Simulation summary

Within r²SCAN, CoCrBr₄ (space group Cmmm) (under an applied pressure of 6 GPa) is found to have a calculated band gap Eg of 0.0 eV.

Within GGA-PBEsol, Ni₂CoPd (space group P-6m2) is found to have a calculated band gap Eg of 0.0 eV.

Si₂GeO₆ (space group C222) (biaxially strained by -2% in the (001) plane) was studied in HSE06@PBE, where its calculated band gap Eg equals 6.7 eV.

Sn₂SrPbO₆ (space group P4/mmm) was studied in HSE06@PBE, where its calculated band gap Eg equals 2.8 eV.

Mg₂AsCl (space group P3m1) (biaxially strained by +2.4% in the (0001) plane) was studied in PBE+D3(BJ), where its calculated band gap Eg equals 1.5 eV.

Within GFN1-xTB (tight binding), WPtSe4 (space group P3m1) is found to have a calculated band gap Eg of 0.0 eV.

TiHfO₄ (space group P-4m2) was studied in GW (G0W0 from PBE), where its calculated band gap Eg equals 3.9 eV. Measurements on TiHfO4 (orthorhombic, Pbcn) find an optical gap of 3.42 eV (film, annealed, indirect allowed transition, XPS Hf:Ti 0.38:0.62, optical absorption).

WMo₃Se₈ (space group Imm2) (biaxially strained by +3.6% in the (010) plane) was studied in r2SCAN+rVV10, where its calculated band gap Eg equals 0.6 eV.

AuBiSSe (space group R3m) (at 3 GPa) was studied in PBE0, where its calculated band gap Eg equals 2.1 eV.

Within GW (G0W0 from PBEsol), AlBN₂ (space group P-6m2) (under an applied pressure of 2 GPa) is found to have a calculated band gap Eg of 3.6 eV.

Within LDA+SOC, CdMgTe₂ (space group P3m1) is found to have a calculated band gap Eg of 0.7 eV.

ilmenite NbLiO₃ was studied in GW (G0W0 from PBE), where its calculated band gap Eg equals 5.7 eV. Experimentally, NbLiO3 (R3c) has an optical gap of 3.85 eV (single crystal, congruent composition, absorption edge at 322 nm).

Within GW (G0W0 from PBE), ZnSe (biaxially strained by -1% in the (001) plane) is found to have a calculated band gap Eg of 2.4 eV. Measurements on unstrained ZnSe (zincblende, F-43m) find a band gap of 2.7 eV (298 K).

GeSc₂Se₂Te₂ (space group R3m) (biaxially strained by +1% in the (0001) plane) was studied in r²SCAN, where its calculated band gap Eg equals 0.0 eV.

Within GGA-PBE, AlGaIn₂O₆ (space group P-6m2) (uniaxial strain ∥ [0001]: +3%, transverse dimensions constant) is found to have a calculated band gap Eg of 1.5 eV.

Hg2SSe (space group P3m1) (-3% biaxial strain in the (0001) plane) was studied in GGA-PBE, where its calculated band gap Eg equals 0.0 eV.

ZrWS₄ (space group P-6m2) (in the unit cell of WMoS₄) was studied in optB88-vdW, where its calculated band gap Eg equals 0.0 eV.

Within GGA-PBE, Pb2BiTaO6 (space group Pmm2) is found to have a calculated band gap Eg of 1.4 eV.

Within PBE+D3(BJ), ZrPtSe4 (space group P2/m) (at 8 GPa) is found to have a calculated band gap Eg of 0.0 eV.

PbSnPCl (space group R3m) was studied in GGA-PBEsol, where its calculated band gap Eg equals 0.0 eV.

GaScYN₃ (space group Imm2) was studied in r2SCAN0, where its calculated band gap Eg equals 3.1 eV.

Within GGA-PBEsol, Mo₃Ti₃Hf₂N₈ (space group Pm) (under an applied pressure of 5 GPa) is found to have a calculated band gap Eg of 0.0 eV.

ZnMgPI (space group P3m1) (biaxially strained by +1.6% in the (0001) plane) was studied in GW (G0W0 from PBE), where its calculated band gap Eg equals 1.9 eV.

Within rev-vdW-DF2, Cu₂PI (space group P-6m2) (under an applied pressure of 1.5 GPa) is found to have a calculated band gap Eg of 0.0 eV.

Within PBE0@PBE, Zn₃LuPAs₂ (space group P-6m2) is found to have a calculated band gap Eg of 2.2 eV.

SnGe₇Se₈ (space group Cm) (biaxially strained by +1.6% in the (001) plane) was studied in r2SCAN+rVV10 (remark: doubtful: the k-points may have missed a band edge, or a crossing of bands), where its calculated band gap Eg equals 1.3 eV.

NbC (space group R3m) was studied in DFT-LDA, where its calculated band gap Eg equals 0.0 eV. As measured, NbC (Fm-3m) has a band gap of 0 eV (a metal, no gap).

Within GGA-PBEsol, CoIn2TiO6 (space group P-6m2) is found to have a calculated band gap Eg of 0.0 eV.

HfSi3C4 (space group P-4m2) was studied in DFT-LDA, where its calculated band gap Eg equals 0.6 eV.

Within DFT-LDA, Co₃Rh₃MoTi (space group P4mm) (biaxially strained by +0.8% in the (001) plane) is found to have a calculated band gap Eg of 0.0 eV.

VZrN₂ (space group P-3m1) (biaxially strained by -1.5% in the (0001) plane) was studied in r²SCAN, where its calculated band gap Eg equals 0.0 eV.

CuInO (space group C2/c) (under an applied pressure of 10 GPa) was studied in GGA-PBEsol, where its calculated band gap Eg equals 0.0 eV.